Computed values

Within MACE-MPA-0 (machine-learned potential), Li2MnO2 [P-3m1, trigonal] is found to have a mean atomic volume of 9.7 A^3/atom. Experiment gives Li2MnO2 (P-3m1) a volume of 9.38 Å³/atom (diffraction).

AsMg2RbS [I-4m2, tetragonal] was studied in PBE+D3(BJ)+U, where its elastic stiffness coefficient c11 equals 53.60 GPa, its elastic stiffness coefficient c12 equals 26.91 GPa, its elastic stiffness coefficient c13 equals 17.70 GPa, its elastic stiffness coefficient c33 equals 75.11 GPa and its elastic stiffness coefficient c44 equals -2.18 GPa.

Within DFT (r2SCAN), As2NbO10Ta [Pm, monoclinic] is found to have a mean atomic volume of 11.4 A^3/atom.

CInMn3 [Pm-3m, cubic] (antiferromagnetic order between adjacent (111) planes) was studied in DFT (PBEsol), where its mean atomic volume equals 11.6 A^3/atom.

As3In3V2 [R32, rhombohedral] was studied in DFT (LDA), where its calculated bandgap energy equals 0.00 eV.

C2Co3Fe3Mg2 [P4mm, tetragonal] (uniaxial strain ε = +0.5% along [110]) was studied in DFT (LDA), where its calculated bandgap energy equals 0.00 eV.

Within DFT (LDA), ZrSi2O6 [C222] (-4.5% biaxial strain in the (100) plane, other dimensions held) (remark: doubtful) is found to have a directional harmonic mean hole mass ⟨1/m_h*⟩⁻¹ of 1.647 m0.

Within DFT (PBEsol), Fe4CoNi [Pm] is found to have a formation energy per atom of 0.02 eV per atom.

MoNb [Cmmm, orthorhombic] was studied in SCAN, where its density of states within about 0.2 eV of the Fermi energy equals 0.609 states/eV per atom and its mean magnitude of the group velocity on the Fermi surface equals 7.764 10⁵ m/s.

Within PET-OMat-S (machine-learned potential), C2LiO6P [R32, rhombohedral] (remark: without LO-TO splitting) is found to have a maximum zone-center phonon frequency (no LO-TO splitting) of 1345 1/cm.

Within PET-OMAD-S (machine-learned potential), delta3-MoN (remark: doubtful: it includes the strain energy of another functional's geometry) is found to have a formation energy per atom of -0.63 eV per atom. Measurements on MoN (phase not stated) find a formation enthalpy of -70 kJ/mol.

Within DFT (PBEsol), K2BiCPO7 [P21/m] (+4.5% uniaxial strain along [100]) is found to have a mean atomic volume of 17.3 A^3/atom.

Within DFT (PBE), O4SiSn [C2/m, monoclinic] is found to have a calculated minimum vertical band gap of 2.712 eV.

ilmenite-type O3TiZn was studied in mBJ (remark: doubtful), where its m_e* equals 3.25 m0.

Within DFT (PBEsol), B2 RuSi (biaxially strained by +1.5% in the (110) plane) is found to have a mean atomic volume of 12.5 A^3/atom.

Within DFT (PBE), BReTa [Fmmm, orthorhombic] is found to have a density of states within about 0.2 eV of the Fermi energy of 0.603 states/eV per atom.

Within DFT (LDA), CoAl7 [Pmmm] (+1.5% biaxial strain in the (001) plane) is found to have a density of states within about 0.2 eV of the Fermi energy of 0.349 states/eV per atom, an E_strained − E_unstrained of 4.009 meV/atom and an average in-plane stress (tensile positive) of 2.949 GPa.

NiSi4Ti [P2/c, monoclinic] was studied in DFT (PBEsol), where its formation energy per atom equals -0.38 eV per atom.

Within DFT (PBEsol), Cu3KO2 [R-3m, rhombohedral] is found to have an ε(0) of 6.6.

GeO4Zr [P4/nbm, tetragonal] was studied in DFT (PBEsol), where its mean atomic volume equals 10.3 A^3/atom. Measurements on GeO4Zr (I41/a) find a volume of 10.41 Å³/atom (diffraction).

Within DFT (r2SCAN), orthorhombic IrSi (at 5 gigapascals) is found to have a maximum distance from Si to its first-shell neighbors of 2.680 angstrom and a (V − V_0)/V_0 of -2.127 %.

wurtzite GaP (biaxially strained by +2% in the (0001) plane) was studied in PBE+D2, where its calculated bandgap energy equals 1.06 eV. Experimentally, GaP (P63mc) has a band gap of 2.19 eV (nanostructure, film, 10 K, photoluminescence excitation).

HfSiO4 [F-43m] (+2% biaxial strain in the (111) plane) was studied in DFT (LDA) (remark: doubtful), where its directional harmonic mean hole mass ⟨1/m_h*⟩⁻¹ equals 1.887 m0.

CdMg2O6Zn3 [Pmmm, orthorhombic] (biaxially strained by +1.6% in the (001) plane) was studied in PBE0@PBE, where its calculated minimum vertical band gap equals 3.643 eV.

A 2D form of OPb (under an in-plane biaxial strain of +1%) was studied in DFT (r2SCAN), where its lowest ω_opt(Γ) (< 0 if imaginary) equals 84.56 1/cm.

Within HSE06@PBE, Ge8Se3Te5 [Cm, monoclinic] is found to have a calculated minimum vertical band gap of 0.707 eV.

α-PbO2-type GeO2 [Pbcn] was studied in DFT (PBE), where its calculated minimum vertical band gap equals 1.939 eV. When GeO2 (rutile, P42/mnm) is measured, the optical gap is 5.35 eV (direct-allowed transition).

Within DFT (r2SCAN), Al2In3P4Sb [Cm, monoclinic] is found to have a calculated bandgap energy of 1.22 eV.

Ti2SiGe [C2/m] (+2% biaxial strain in the (001) plane, other dimensions held) was studied in PET-MAD-S 1.6 (machine-learned potential), where its lowest ω_opt(Γ) (< 0 if imaginary) equals 37.39 1/cm.

GaAl2As3 [Imm2] was studied in HSE06@PBE, where its calculated bandgap energy equals 2.06 eV.

FeCoB2 [I-4m2] was studied in DFT (r2SCAN), where its magnetic moment equals 0.45 μB per atom.

Within DFT (LDA), LiNbO3-type LiO3Ta (uniaxial strain ε = -0.5% along [11-20]) (remark: doubtful) is found to have a directional harmonic mean hole mass ⟨1/m_h*⟩⁻¹ of 2.190 m0.